Simulation summary

Compound, Space group, Method, Average volume per atom [Å³ per atom], lab value
TaNbN2, Amm2, PBE, 10.9, -
m-hafnia, -, PET-MAD-S 1.6 (machine-learned potential), 11.6, volume = 11.53 Å³/atom (diffraction)
YLaSe2, P4/mmm, PET-OMAD-S (machine-learned potential), 25.2, -
Ag3LiCl4, Pm-3m, PW91, 21.2, -
RuCuAl4, P4/mmm, MACE-MPA-0 (machine-learned potential), 16.6, -
HfMgN2, I-42d, PBE, 14.2, -
HgSb2O6, P-31m, r²SCAN, 13.3, -
NiCo5Pt8Fe2, I-42m, PBE, 13.6, -
Al4GaN5, C2/m, SevenNet-0 (machine-learned potential), 8.5, -
GaTa2Sc2As, F222, PBE, 18.3, -
bcc cesium, -, PET-OMat-S (machine-learned potential), 107.9, "volume = 111.66 Å³/atom (78 K, diffraction)"
HfZr2Se6, C2/m, PBE+D3(BJ), 24.3, -
BaSr3Sn4O12, Im-3m, SevenNet-l3i5 (machine-learned potential), 14.1, -
TiZr2HfO8, Cmmm, r²SCAN, 12.1, -
Ga2Ag2SeS3, C2, PBEsol, 21.7, -
C16 NiZr2, I4/mcm, PBEsol, 17.6, volume = 18.32 Å³/atom (diffraction)
Bi3Fe4Ta4Sb, P-43m, r²SCAN, 18.1, -
rhombohedral perovskite LAO, -, MACE-MPA-0 (machine-learned potential), 11.2, volume = 10.85 Å³/atom (diffraction)
Cu3TeS3Cl, R3m, PET-OMat-S+D3(BJ) (machine-learned potential), 19.4, "volume = 20.34 Å³/atom (293 K, diffraction)"
AlGa2N3, P3m1, PBEsol, 11.1, -
BiSbSe2Te, R3m, LDA, 28.2, -
ScGe2NbTe8, Cm, PET-OMAD-S (machine-learned potential), 27.6, -
In4Se3S, Pm-3m, r2SCAN+rVV10, 24.2, -
WZrC, P3m1, PBE, 14.5, -